Simulation summary

6H-perovskite Ba3CaRu2O9 by r²SCAN -> volume per atom 14.7 Å³ per atom; vs expt.: volume = 14.64 Å³/atom (diffraction)